DFT results

* trigonal ordered Zr1.5Ti1.5Mo2Te1.5Se2S6.5 (P3): r²SCAN magnetic moment per atom 0.00 μ_B/atom
* rhombohedral Ti3In2N (R3m): r²SCAN ΔE_f -0.69 eV atom⁻¹
* tetragonal CsScTe4 (P4/nbm), (112) slab: r2SCAN+rVV10 (remark: may be polar) surface energy 0.40 J/m²
* trigonal SrCa2GeS4 (P3_1): r²SCAN shallow-donor binding energy in the hydrogenic effective-mass approximation 27.0 meV, a_B* of a hydrogen-like donor 21.2 Å, static dielectric constant for point-charge screening 12.5
* Cs24Sn7As2Te23 (P1), (-111) surface: r²SCAN surface energy 0.17 J/m²
* tetragonal Ca4UON4 (I4/m): r²SCAN magnetic moment per atom 0.00 μ_B/atom
* triclinic Hf7O13(TeO3) (P1): r²SCAN shear modulus 94 GPa, elastic modulus 244 GPa
* rhombohedral BeNiAl4O8 (R-3m), (0001) slab: r2SCAN+U (remark: may be polar) surface energy 2.20 J/m²
* LiInHfZrS6 (C2/c), anion: S: r2SCAN+rVV10 hydrolysis energy (forming H2S) -0.87 eV per H₂O
* tetragonal NaSr4GeSe4 (P-4): r²SCAN atomic volume 30.1 Å³ per atom
* triclinic Al31VTe18S30 (P1): r²SCAN (remark: the magnetic order is undecided) site magnetic moment (max.) 1.79 Bohr magnetons, magnetic polarization J 0.01 T, energy change from FM to the most stable non-FM ordering 0.0 meV per magnetic atom
* monoclinic Cs3Li2SiAs3 (C2/m): HSE calculated smallest direct gap 1.99 eV, calculated fundamental gap including spin–orbit effects 1.86 eV
* tetragonal NaZrPd6 (P4/mmm), (201) slab: r²SCAN electron work function 4.05 eV
* monoclinic ordered Zr0.5Ti2.5N2 (C2/m): r²SCAN shear modulus 121 GPa, elastic modulus 305 GPa
* orthorhombic CuVS3 (Pmn2_1): r²SCAN atomic volume 21.6 Å³ per atom
* triclinic ordered Al2PI1.625Br1.375 (P1), tellurium at the iodine position: r2SCAN, against HSE06's band edges E_C − E_D 3.09 eV, trap depth of the deepest defect level, relative to the nearest band edge 1.29 eV, acceptor level position above E_v 1.29 eV, classical capture barrier height in the configuration coordinate diagram 1.50 eV, photon energy at the acceptor emission maximum 1.61 eV
* trigonal B13C3N12 (P-3m1): r²SCAN density 2.16 g/cm3, formation energy ΔE_cp relative to the most competing phases 38 meV per atom, cohesion energy 6.87 eV atom⁻¹
* rhombohedral Zr3Al2N2 (R-3m): r²SCAN magnetic moment per atom 0.00 μ_B/atom
* wurtzite-stannite Cu2HgSiSe4: r²SCAN shear modulus 26 GPa, elastic modulus 68 GPa
* cubic Sc6Sn2B (Fm-3m), face: (1 0 0): a learned potential, on slabs that it relaxed and DFT didn't ⟨γ⟩_Wulff (MLIP-relaxed slabs, not DFT-relaxed) 1.33 J/m², area fraction of the dominant facet family in the Wulff shape (MLIP-relaxed slabs, no DFT relaxation) 62 %, flatness of the equilibrium crystal shape from slabs relaxed with a machine-learning potential rather than DFT 1, Wulff shape elongation (MLIP-relaxed slabs, no DFT relaxation) 1, Wulff shape sphericity (MLIP-relaxed slabs, no DFT relaxation) 0.94, area fraction of {100} facets in the Wulff shape (MLIP-relaxed slabs, no DFT relaxation) 18 %
* tetragonal Nb3Ga (P4/mmm): r²SCAN density 8.39 g/cm3, formation energy ΔE_cp relative to the most competing phases 72 meV per atom, cohesion energy 5.74 eV atom⁻¹, electronic density of states at the Fermi level N(E_F) 0.68 per eV per atom
* monoclinic Ti4WO11 (P2_1/m), (100) slab: HSE06, as a correction to r2SCAN+rVV10 E_vac − E_VBM (HSE06) 9.89 eV, EA (HSE06) 7.07 eV
* Ba3ScRuAsO4 (P4/nmm), (001) surface: r2SCAN+rVV10 surface energy 0.59 J/m²
* trigonal Li3AgAu2Ga6O12 (P-31m): r²SCAN bulk modulus 151 GPa
* zinc-blende InSb (F-43m): r2SCAN+rVV10 atomic volume 34.6 Å³ per atom [observed: volume 34.12 Å³/atom (diffraction)]
* orthorhombic Zn3Ge2Se4S3 (C222_1): r²SCAN magnetic moment per atom 0.00 μ_B/atom
* Li3TaTe4 (P-43m): HSE calculated energy gap 2.43 eV
* rhombohedral PbV2O7 (R-3c): r2SCAN+U formation energy ΔE_cp relative to the most competing phases 32 meV per atom
* Hf3Au2C2 (R-3m), (0001) surface: r²SCAN electron work function 3.44 eV
* Mn6VSi11O30 (P1): r2SCAN+U (remark: the magnetic order is undecided) magnetic moment per atom 0.02 μ_B/atom
* trigonal Cs4K3Ge13 (P3m1): r²SCAN calculated energy gap 0.00 eV
* tetragonal KLiTh2O5 (I4/mcm), (001) slab, alternative termination: r²SCAN (remark: may be polar) surface energy 1.77 J/m²